DFT (r2SCAN) predicts that PrRuSi (praseodymium ruthenium silicide) (P4/nmm, #129) has a shear modulus μ of 48.4 GPa, a modulus of elasticity in tension of 120 GPa, a Poisson's ratio of 0.25, a calculated density of 7.11 g/cm3, a modulus of hydrostatic compression of 68.9 GPa and a universal anisotropy index A^U of 1.8.
DFT (r2SCAN) gives LaMoN2 (lanthanum molybdenum nitride) (P4/mmm, #123) a shear modulus μ of 119 GPa, a modulus of elasticity in tension of 296 GPa, a Poisson's ratio of 0.24, a calculated density of 7.58 g/cm3, a modulus of hydrostatic compression of 170 GPa and a universal anisotropy index A^U of 0.92.
DFT (r2SCAN) gives SrGeO3 (strontium germanate) (Pm-3m, #221) a shear modulus μ of 136 GPa, a modulus of elasticity in tension of 331 GPa, a Poisson's ratio of 0.21, a calculated density of 6.29 g/cm3, a modulus of hydrostatic compression of 193 GPa and a universal anisotropy index A^U of 0.25. Experiment gives it a bulk modulus of 203 GPa (powder, synchrotron X-ray diffraction at 22-55 GPa). Experiment gives SrGeO3 (triclinic, P-1) a density of 4.47 g/cm³ (direct density measurement).
DFT (r2SCAN) gives the Ta-Ni-Pt compound Ta3Ni2Pt3 (Immm, #71) a shear modulus μ of 92.4 GPa, a modulus of elasticity in tension of 248 GPa, a Poisson's ratio of 0.34, a calculated density of 17.5 g/cm3, a modulus of hydrostatic compression of 255 GPa and a universal anisotropy index A^U of 0.96.
DFT (r2SCAN) gives CaCo2BP (I4mm) a shear modulus μ of 80.0 GPa, a modulus of elasticity in tension of 191 GPa, a Poisson's ratio of 0.19, a calculated density of 4.94 g/cm3, a modulus of hydrostatic compression of 91.5 GPa and a universal anisotropy index A^U of 1.2.
r2SCAN+rVV10 predicts that orthorhombic CsPbCl3 (Pnma) has a shear modulus μ of 7.6 GPa, a modulus of elasticity in tension of 20.7 GPa, a Poisson's ratio of 0.35, a calculated density of 4.29 g/cm3, a modulus of hydrostatic compression of 22.8 GPa and a universal anisotropy index A^U of 2.2. Measurements on it find a density of 4.24 g/cm³ (orthorhombic, 298 K) and a bulk modulus of 25.4 GPa (3D perovskite, single crystal, equation-of-state fit to published single-crystal X-ray data). Measurements on CsPbCl3 (cubic perovskite, Pm-3m) find a shear modulus of 5.67 GPa (323 K, Hill average of single-crystal constants, pulse ultrasonic elastic constants) and a Poisson's ratio of 0.373 (single crystal, 323 K, isotropic Hill average from single-crystal elastic constants, ultrasonic pulse).
DFT (r2SCAN) gives the Sr-Ni-Zn compound Sr3Ni2Zn4 (C2/m, #12) a shear modulus μ of 15.7 GPa, a modulus of elasticity in tension of 41.9 GPa, a Poisson's ratio of 0.34, a calculated density of 5.17 g/cm3, a modulus of hydrostatic compression of 42.3 GPa and a universal anisotropy index A^U of 0.30.
DFT (r2SCAN) predicts that epsilon-tetramanganese nitride has a shear modulus μ of 91.3 GPa, a modulus of elasticity in tension of 224 GPa, a Poisson's ratio of 0.23, a calculated density of 6.19 g/cm3, a modulus of hydrostatic compression of 136 GPa and a universal anisotropy index A^U of 0.13. As measured, it has a density of 6.789 g/cm³ (X-ray density).
r2SCAN+rVV10 predicts that La2TeI2 (R-3m, #166) has a shear modulus μ of 8.8 GPa, a modulus of elasticity in tension of 23.2 GPa, a Poisson's ratio of 0.33, a calculated density of 5.68 g/cm3, a modulus of hydrostatic compression of 22.1 GPa and a universal anisotropy index A^U of 1.5.
DFT (r2SCAN) predicts that the Y-Ru-In compound Y4RuIn3 (P4/mmm, #123) has a shear modulus μ of 27.1 GPa, a modulus of elasticity in tension of 72.1 GPa, a Poisson's ratio of 0.33, a calculated density of 6.73 g/cm3, a modulus of hydrostatic compression of 70.6 GPa and a universal anisotropy index A^U of 6.4.
DFT (r2SCAN) predicts that ZnGa5O8 (zinc gallium oxide) (F-43m, #216) has a shear modulus μ of 70.8 GPa, a modulus of elasticity in tension of 189 GPa, a Poisson's ratio of 0.33, a calculated density of 6.06 g/cm3, a modulus of hydrostatic compression of 189 GPa and a universal anisotropy index A^U of 0.24.
DFT (r2SCAN) predicts that Pd8Si2Te (C2/m) has a shear modulus μ of 44.9 GPa, a modulus of elasticity in tension of 122 GPa, a Poisson's ratio of 0.36, a calculated density of 10.1 g/cm3, a modulus of hydrostatic compression of 147 GPa and a universal anisotropy index A^U of 1.2.